formula	space group	expt.	theory	volume [Å³/atom]
tetragonal RhSn4	I41/acd	-	DFT-r2SCAN	23.3
tetragonal Tl2TeCl4IBr	I4	-	DFT-HSE06	34.2
orthorhombic Nb4CoAg2	Cmmm	-	DFT-PBEsol	16.2
monoclinic Cu4ZnHgSn2Se6Te2	Cm	-	DFT-r2SCAN	25.3
rhombohedral SrSnO3 (strontium stannate)	R-3c	SrSnO3 (Pnma): volume = 13.13 Å³/atom (diffraction)	DFT-PBEsol	13.2
triclinic Ag7Al3	P-1	-	DFT-PBEsol	16.1
tetragonal MnCo3Fe6Ni6	I4mm	-	MEAM (force field)	11.4
Cr3Si-type V3Pt	-	volume = 13.95 Å³/atom (diffraction)	MACE-MPA-0 (machine-learned potential)	13.9